| Formula | Space group | Case | expt. | Method | Remark | Result |
|---|---|---|---|---|---|---|
| hexagonal intermetallic LuCuAl | P6_3/mmc, No. 194 | - | - | r2SCAN+SOC | - | DOS within ~0.2 eV of E_F 0.494 states/eV per atom |
| orthorhombic intermetallic Mo2RhPt | Pmmm, No. 47 | - | - | r²SCAN | - | electron-phonon coupling parameter 0.690; electron MFP at 300 K 6.551 nm |
| rhombohedral ordered Mg0.5Zn0.5Te | R3m, No. 160 | - | - | DD-r2SCANH | - | calculated E_g 2.63 eV |
| orthorhombic Sn2Pb2CGe3 | Pmm2, No. 25 | - | - | r²SCAN | - | formation energy per atom 0.50 eV/atom |
| Ba2PdO4 | Cmmm | - | - | r2SCAN+D3(BJ) | - | lowest zone-center optical phonon frequency (negative if imaginary) 67.26 cm⁻¹ |
| cubic intermetallic MgYCuZn | F-43m, No. 216 | - | - | DFT-LDA | - | DOS within ~0.2 eV of E_F 0.518 states/eV per atom; average band velocity magnitude at E_F 5.168 10⁵ m/s |
| tetragonal CsZnTlF4 (cesium zinc thallium fluoride) | I4mm, No. 107 | under uniaxial strain of +1% in the [001] direction | - | GGA-PBEsol | - | lowest zone-center optical phonon frequency (negative if imaginary) 32.01 cm⁻¹; ⟨ε_∞⟩ 2.951; zero-frequency electronic refractive index (directional average) 1.718; refractive index difference n_e − n_o -0.047 |
| rhombohedral BiAlF6 (bismuth aluminum fluoride) | R-3, No. 148 | under an applied pressure of 16 GPa | - | vdW-DF3-opt2 | - | V/N 11.0 Å³ per atom |
| BaSrHf3O8 | Cm | - | - | HSE | - | calculated E_g 5.77 eV |
| KBi2NbO6 | C2/m | - | - | PBE0 | - | lowest zone-center optical phonon frequency (negative if imaginary) -44.47 cm⁻¹ |
| tetragonal TiSiC2 | P-4m2, No. 115 | under uniaxial strain of -2% in the [001] direction | - | r²SCAN | - | V/N 11.6 Å³ per atom |
| trigonal SrPbTeO6 | P312, No. 149 | - | - | r²SCAN | - | V/N 15.3 Å³ per atom |
| tetragonal intermetallic Hf2Bi | I4/mmm, No. 139 | - | - | rMS-RPBEl | - | V/N 23.2 Å³ per atom |
| monoclinic ordered AlSb0.25P0.75 | P2_1, No. 4 | same cell size and shape as Al4SbAs3 | - | r²SCAN | without LO-TO splitting | ω_max(Γ) 406 cm⁻¹ |
| W | P6/mmm | - | W (Im-3m): volume 15.85 Å³/atom (298 K, diffraction) | GFN1-xTB (tight binding) | - | V/N 17.6 Å³ per atom |
| monoclinic AgInSeTe | Cc, No. 9 | - | - | DFT-LDA | - | V/N 28.8 Å³ per atom |
| ZrPd6Pt2 | Immm | - | - | GGA-PBEsol | - | longitudinal sound velocity v_l (polycrystalline) 4.821 km/s; speed of sound (shear waves, polycrystal) 2.358 km/s; Θ_D (elastic) 318.9 K |
| orthorhombic Cu2CdSnS2Se2 | Fmm2, No. 42 | - | - | optB86b-vdW | doubtful: the gap is so narrow that the bands may be crossed or inverted | calculated E_g 0.03 eV |
| orthorhombic intermetallic Mo3RhAl4 | Cmmm, No. 65 | same cell size and shape as Ru3RhAl4 | - | BEEF-vdW | - | calculated E_g 0.00 eV |
| Heusler FeCo2Ge | - | under uniaxial strain of -0.8% in the [111] direction | - | MS0 | - | DOS within ~0.2 eV of E_F 0.257 states/eV per atom; average band velocity magnitude at E_F 6.264 10⁵ m/s; spin polarization around the Fermi energy 20.71 %; maximum atom-resolved spin moment 3.044 μB; total energy per atom referenced to zero strain 0.714 meV per atom; uniaxial tensile stress (negative in compression) -2.864 GPa |
| Nb4ZnSiC2 | P-6m2 | - | - | GGA-PBEsol | without LO-TO splitting | ω_max(Γ) 645 cm⁻¹ |
| orthorhombic CsBi2F7 (cesium bismuth fluoride) | Cmmm, No. 65 | under uniaxial strain of -0.75% in the [001] direction | - | PET-MAD-S 1.6 (machine-learned potential) | - | total energy per atom referenced to zero strain 0.456 meV per atom; uniaxial tensile stress (negative in compression) -0.949 GPa |
| MgO2 | Immm | - | MgO2 (Pa-3): cohesive energy 303.6 kcal/mol (single crystal, atomization enthalpy at 298.15 K) | AFQMC | - | cohesive energy 4.087 eV/atom |
| rhombohedral beta-CuCNS | - | under uniaxial strain of +1% in the [11-20] direction | unstrained CuCNS (3-layer polytype, R3m): highest zone-centre phonon 2173 cm⁻¹ (powder, Raman) | GGA-PBEsol | without LO-TO splitting | ω_max(Γ) 2161 cm⁻¹ |
| orthorhombic CaZnHf2O6 (calcium zinc hafnium oxide) | Imm2, No. 44 | - | - | GGA-PBEsol | - | effective mass of electrons 0.44 m0 |
| rhombohedral ordered Mg0.5Cd0.5Se | R3m, No. 160 | - | - | r²SCAN | - | formation energy per atom -1.11 eV/atom |
| MgRh2Si | Fm-3m | - | - | r²SCAN | - | C44 85.87 GPa; Poisson's ratio (Voigt–Reuss–Hill average) 0.320; longitudinal sound velocity v_l (polycrystalline) 6.202 km/s; speed of sound (shear waves, polycrystal) 3.188 km/s; Θ_D (elastic) 450.1 K |
| tetragonal Sr3In2O5Se | P4/mmm, No. 123 | - | - | revTPSS | doubtful: it includes the strain energy of another functional's geometry | formation energy per atom -2.09 eV/atom |
| monoclinic arsenic sulfoiodide | P2_1/m, No. 11 | - | - | r2SCAN+D4 | - | effective mass of electrons 0.28 m0 |
| rhombohedral Y6WO12 (yttrium tungsten oxide) | R-3, No. 148 | - | - | HSE | - | calculated E_g 4.56 eV |
| orthorhombic NaAcPb2Se3S | Immm, No. 71 | - | - | GGA-PBEsol | doubtful | ⟨ε_∞⟩ 12.85; zero-frequency electronic refractive index (directional average) 3.584 |
| HfZrNi4 | F-43m | - | - | GGA-PBEsol | - | formation energy per atom -0.47 eV/atom |